How well do first-principles methods describe NiBiSe (P213)?

Lattice constant a. Measurements give 6.214 Å. Calculations give 6.219 Å with DFT (r2SCAN) and 6.15 Å with DFT (PBEsol).